monoclinic Sc2GaO4 [C2/m, monoclinic]; r²SCAN; volume per atom: 12.0 Å^3/atom
tetragonal TaRh6Sb [P4/mmm, tetragonal]; r²SCAN; volume per atom: 14.8 Å^3/atom
monoclinic Ga2B [C2/m, monoclinic]; r²SCAN; volume per atom: 15.9 Å^3/atom
hexagonal ScAlCO [P6_3mc, hexagonal]; r²SCAN; volume per atom: 11.6 Å^3/atom; vs expt.: ScAlCO (R-3m): volume 11.55 Å³/atom (293 K, diffraction)
triclinic La6VN [P-1, triclinic]; r²SCAN; volume per atom: 31.0 Å^3/atom
tetragonal Sc4B [I4/mmm, tetragonal]; r²SCAN; volume per atom: 22.2 Å^3/atom
rhombohedral YMgAuO3 [R-3m, rhombohedral]; r²SCAN; volume per atom: 14.8 Å^3/atom
tetragonal Sr2YPSe6 [I4/mcm, tetragonal]; r²SCAN; volume per atom: 28.0 Å^3/atom
orthorhombic Hf3O4 [Cmc2_1, orthorhombic]; r²SCAN; volume per atom: 13.8 Å^3/atom
NiGe2O5 [P21/c]; r2SCAN+U; volume per atom: 9.6 Å^3/atom
tetragonal Pt2MnAl [I4/mmm, tetragonal]; r²SCAN; volume per atom: 14.7 Å^3/atom
NiScAlS4 [P4/nmm]; r2SCAN+rVV10; volume per atom: 17.4 Å^3/atom